Calculated properties

With hybrid DFT (HSE06), we obtain for a neutral vacancy on the Cl sublattice in bismuth tellurium chloride in P63mc (under +1.6% of biaxial strain in the (0001) plane (on the ordered crystal's own axes), 24-atom cell) (remark: doubtful) a calculated largest eigenvalue gap in the neighborhood of the Fermi level of 0.985 eV, a total spin magnetic moment of the cell of 0.500 μB and a maximum atom-resolved spin moment of 0.099 μB. Experimentally, undoped BiTeCl (polar hexagonal layered, P63mc) has a band gap of 0.7 eV (optical spectroscopy).
Calculations on LiCaP in P31m with DFT (PBEsol) yield a calculated largest eigenvalue gap in the neighborhood of the Fermi level of 1.277 eV and a calculated HOMO-LUMO gap of 1.277 eV.
With HSE06@PBE, we obtain for a neutral Al-on-Ga antisite in AlGaInAs3 in P3m1 (24-atom cell) a calculated largest eigenvalue gap in the neighborhood of the Fermi level of 1.076 eV and a calculated HOMO-LUMO gap of 1.076 eV.
With HSE06@PBE, we obtain for a neutral vacancy on the Si sublattice in indium pyrosilicate in C2/m (33-atom cell) (remark: doubtful) a calculated largest eigenvalue gap in the neighborhood of the Fermi level of 1.982 eV.
With HSE06@PBE, we obtain for Al2AsP in P-4m2 a calculated largest eigenvalue gap in the neighborhood of the Fermi level of 1.918 eV and a calculated HOMO-LUMO gap of 1.918 eV.
With hybrid DFT (HSE06), we obtain for neutral O at an interstitial site in zinc indium selenide in I-4 (under -1% of biaxial strain in the (001) plane, 35-atom cell) a calculated largest eigenvalue gap in the neighborhood of the Fermi level of 1.880 eV and a calculated HOMO-LUMO gap of 1.880 eV. When undoped ZnIn2Se4 (I-4) is measured, the band gap is 1.82 eV.
With HSE06@PBE, we obtain for ordered Hf0.5Zr0.5O2 in P21/m a calculated largest eigenvalue gap in the neighborhood of the Fermi level of 6.237 eV and a calculated HOMO-LUMO gap of 6.237 eV.
Calculations on P substituting for O in Al2O3 in R-3 (1 in 24) with HSE06@PBE yield a calculated largest eigenvalue gap in the neighborhood of the Fermi level of 2.773 eV, a calculated HOMO-LUMO gap of 1.953 eV, a total spin magnetic moment of the cell of 1 μB and a maximum atom-resolved spin moment of 0.274 μB. Measurements on undoped Al2O3 (phase not stated) find a band gap of 8.7 eV.
Calculations on a neutral vacancy on the Se sublattice in 2H-WSSe in P63mc (24-atom cell) with PBE+D3(BJ) yield a calculated largest eigenvalue gap in the neighborhood of the Fermi level of 0.365 eV and a calculated HOMO-LUMO gap of 0.365 eV. Experimentally, WSSe (P3m1) has an optical gap of 1.9 eV (film, 1 layer, 0 K, photoluminescence).
Calculations on a nanosheet of BiSbSe3 with DFT (PBE) yield a calculated largest eigenvalue gap in the neighborhood of the Fermi level of 0.626 eV and a calculated HOMO-LUMO gap of 0.626 eV.
With AM05, we obtain for niobium(IV) oxide in I41/a a calculated largest eigenvalue gap in the neighborhood of the Fermi level of 1.364 eV and a calculated HOMO-LUMO gap of 0.196 eV. In the lab, NbO2 (distorted rutile, body-centred tetragonal, I41/a) shows a band gap of 0.85 eV (film, optical absorption).
Calculations on a substitutional W impurity at the P site in TaLi2PO6 in R3 (1 in 4) with DFT-LDA yield a calculated largest eigenvalue gap in the neighborhood of the Fermi level of 2.744 eV and a calculated HOMO-LUMO gap of 0.000 eV.
Calculations on Au4CaSrO8 in I-4 with HSE06@PBE yield a calculated largest eigenvalue gap in the neighborhood of the Fermi level of 3.333 eV and a calculated HOMO-LUMO gap of 3.333 eV.
With HSE06@PBE, we obtain for a neutral Te vacancy (site 3 of 3) in monoclinic GaTe in C2/m (36-atom cell) a calculated largest eigenvalue gap in the neighborhood of the Fermi level of 0.894 eV and a calculated HOMO-LUMO gap of 0.894 eV. As measured, undoped GaTe (monoclinic layered, C2/m) has a band gap of 1.66 eV (photoluminescence).
With PBE+D3(BJ), we obtain for ordered Sn0.75Ge0.25O2 in Pmmm a calculated largest eigenvalue gap in the neighborhood of the Fermi level of 0.774 eV and a calculated HOMO-LUMO gap of 0.774 eV.
With HSE06@PBE, we obtain for a substitutional C impurity at the N site (next to 3 Si) in ordered Ge1.5Si1.5N4 in R3 (1 in 16) (remark: doubtful) a calculated largest eigenvalue gap in the neighborhood of the Fermi level of 2.205 eV.
Calculations on WMoO6 in Pm with DFT (PBE) yield a calculated largest eigenvalue gap in the neighborhood of the Fermi level of 1.400 eV and a calculated HOMO-LUMO gap of 1.400 eV.
With DFT (PBEsol), we obtain for scheelite strontium tungsten oxide in I41/a a calculated largest eigenvalue gap in the neighborhood of the Fermi level of 4.388 eV and a calculated HOMO-LUMO gap of 4.388 eV.
Calculations on a neutral Cl vacancy in a sheet of AlCl3 (32-atom cell) with HSE06@PBE yield a calculated largest eigenvalue gap in the neighborhood of the Fermi level of 3.454 eV, a calculated HOMO-LUMO gap of 2.076 eV, a total spin magnetic moment of the cell of 1 μB and a maximum atom-resolved spin moment of 0.094 μB.
Calculations on a neutral Zn vacancy in Mg2HgZnO4 in Amm2 (32-atom cell) with DFT (PBE) yield a calculated largest eigenvalue gap in the neighborhood of the Fermi level of 1.036 eV and a calculated HOMO-LUMO gap of 0.000 eV.
Calculations on Cd3SeS2 in Imm2 with DFT-LDA yield a calculated largest eigenvalue gap in the neighborhood of the Fermi level of 0.594 eV and a calculated HOMO-LUMO gap of 0.594 eV.
With DFT-LDA, we obtain for AlGaAs2 in Cm a calculated largest eigenvalue gap in the neighborhood of the Fermi level of 1.048 eV and a calculated HOMO-LUMO gap of 1.048 eV.
Calculations on SnHfSSe3 in P3m1 with PBE0 yield a calculated largest eigenvalue gap in the neighborhood of the Fermi level of 1.723 eV and a calculated HOMO-LUMO gap of 1.723 eV.
Calculations on a neutral vacancy on the N sublattice (next to 2 Ge and 2 Si) in GeSi2N4 in Imma (28-atom cell) with DFT-LDA yield a calculated largest eigenvalue gap in the neighborhood of the Fermi level of 0.984 eV and a calculated HOMO-LUMO gap of 0.000 eV.